HoPd2Sn (Fm-3m): calculated and measured properties

Volume
- calculated, r²SCAN: 18.93 Å³/atom
- expt.: 18.84 Å³/atom (diffraction)